{"formula": "GaVO4", "sg": "F-43m", "xc": "DFT-PBEsol", "incompressibility [GPa]": 95}
{"formula": "Ta₆Cr₂MoCo₃", "sg": "Immm", "xc": "DFT-r2SCAN", "ρ [g/cm^3]": 13.62, "mean nearest-neighbor separation [Å]": 2.658, "lattice parameter a [Å]": 4.380, "length of lattice vector b [Å]": 6.197, "length of lattice vector c [Å]": 13.14, "average distance from the Mo site to its 8 nearest neighbors [Å]": 2.710}
{"formula": "CaSc₂In₃", "sg": "P4/mmm", "xc": "DFT-PBEsol", "calculated electronic band gap [eV]": 0.00}
{"formula": "WRuN", "sg": "P2/m", "xc": "r2SCAN+SOC", "volume [Å3/atom]": 11.5}
{"formula": "ordered Sn₀.₂₅Si₀.₇₅", "sg": "Cmcm", "case": "-2% biaxial strain in the (001) plane", "xc": "AM05", "near-Fermi-level density of states (DOS, window half-width ≈ 0.2 eV) [states/eV per atom]": 0.113}
{"formula": "CuAgAl2O4", "sg": "P-3m1", "case": "2 + 2 superlattice", "xc": "PET-OMat-S (machine-learned potential)", "isotropic shear modulus μ (Hill approximation) [GPa]": 69.29, "Hill-averaged Young's modulus [GPa]": 181.0, "Hill-averaged Poisson ratio": 0.306, "longitudinal wave velocity of the polycrystalline aggregate [km/s]": 6.670, "aggregate shear-wave velocity VS [km/s]": 3.527, "Debye characteristic temperature from elastic data [K]": 531.3}
{"formula": "ordered Mg₀.₅Cd₀.₅Te", "sg": "R3m", "case": "-3% uniaxial strain along [0001]", "xc": "DFT-r2SCAN", "E_strained − E_unstrained [meV/atom]": 4.894, "uniaxial tensile stress (negative in compression) [GPa]": -1.448}
{"formula": "hafnium(IV) oxide", "sg": "C2/m", "xc": "SevenNet-l3i5 (machine-learned potential)", "volume [Å3/atom]": 14.7, "experiment": "HfO2 (P21/c): volume 11.53 Å³/atom (diffraction)"}